First-principles data

When SiTe2 (space group I-42d) (at 6 GPa) is calculated with HSE06 hybrid DFT, the calculated smallest direct gap is 1.153 eV.

When stibnite antimony trisulfide is calculated with HSE06+D3, the calculated smallest direct gap is 2.006 eV. In experiments on Sb2S3 (Pnma), the smallest direct gap is 1.72 eV (single crystal, optical absorption).

When SrZrSeO6 (space group P312) (on the lattice of SrZrTeO6) is calculated with DD-r2SCANH, the calculated smallest direct gap is 4.744 eV.

We ran r2SCAN meta-GGA on copper iron sulfide (space group I-4, No. 82) (+3% uniaxial strain along [001]) and found that its calculated smallest direct gap is 0.575 eV. In experiments on CuFeS2 (I-42d), the smallest direct gap is 0.76 eV (film, spectroscopic ellipsometry).

When Pb3Zn5S6Te2 (space group P3m1) (on the lattice of Cd3Zn5S6Te2) is calculated with HISS+SOC, the calculated smallest direct gap is 1.485 eV.

When Al2 Cu4 In2 S6 Se1 Te1 (space group P1, No. 1) (at 0.5 GPa) is calculated with GLLB-SC, the calculated smallest direct gap is 1.915 eV.

We ran DSH on Ruddlesden-Popper strontium orthotitanate (space group I4/mmm, No. 139) and found that its calculated smallest direct gap is 5.000 eV.

When Cl3 Ge1 (space group R-3, No. 148) (at 1 GPa) is calculated with GLLB-SC, the calculated smallest direct gap is 5.529 eV.

We ran B1WC on C5H6O2 (space group P21/c) and found that its calculated smallest direct gap is 4.058 eV.

We ran B1WC on Cu2 Hg1 Si1 Te4 (space group Pmn2_1, No. 31) and found that its calculated smallest direct gap is 0.967 eV.

We ran HSE06 hybrid DFT on Co1 Mn3 Sn2 V2 (space group R3m, No. 160) (remark: doubtful) and found that its calculated smallest direct gap is 1.316 eV.

When Al1 As1 Ga2 N2 (space group C222_1, No. 20) is calculated with DFT (PBEsol), the calculated smallest direct gap is 0.897 eV.

When F5 Ga1 Ge1 (space group C2/c, No. 15) is calculated with HSE06 hybrid DFT, the calculated smallest direct gap is 5.644 eV and the median of the energy distribution of optical transitions is 10.56 eV.

When KAgTlAlS4 (space group I-4) is calculated with mBJ, the calculated smallest direct gap is 2.450 eV.

We ran r2SCAN meta-GGA on Ba2 Bi1 Li2 Sb1 (space group P-6m2, No. 187) (+1.5% shear strain between [0001] and [11-20]) and found that its calculated smallest direct gap is 1.164 eV.

We ran rev-vdW-DF2 on HI3 (space group P21/m) (at 1.5 GPa) and found that its calculated smallest direct gap is 0.185 eV.